Computed values

1. KNO2 [Imm2]: vdW-DF3-opt2 calculated smallest direct gap 2.567 eV
2. SiGe [Pmma]: HSE06 calculated band gap 0.9 eV [experiment: Si0.5Ge0.5 (alloy, amorphous): optical gap = 1.43 eV (film, hydrogenated a-Si,Ge:H, about 50 at.% Ge, magnetron sputtered, Tauc plot)]
3. orthorhombic ZrTa3C4 [Cmmm]: BLYP volume 12 Å³/atom
4. Sn5SiN8 [Pm]: PBEsol (remark: doubtful: the cell and its end members may not have kept one structure) energy of mixing from Si3N4 and Sn3N4 in the P63/m structure 67.19 meV/atom
5. tetragonal CoNi2Cd3 [P4/mmm]: r²SCAN (remark: without LO-TO splitting) highest zone-center phonon 213 cm-1
6. AlN [Fm-3m], at 10 GPa: r²SCAN volume 8 Å³/atom [experiment: AlN (P63mc) at ambient pressure: volume = 10.43 Å³/atom (diffraction)]
7. orthorhombic CoAl3 [Cmcm]: HSE06 volume 13 Å³/atom
8. tetragonal Y3Ru2Au [P4/mmm], under uniaxial strain of +1.5% in the [100] direction: r²SCAN density of states within about 0.2 eV of the Fermi level 0.514 states/eV per atom, energy relative to the unstrained cell 1.741 meV/atom, uniaxial stress, positive in tension 1.728 GPa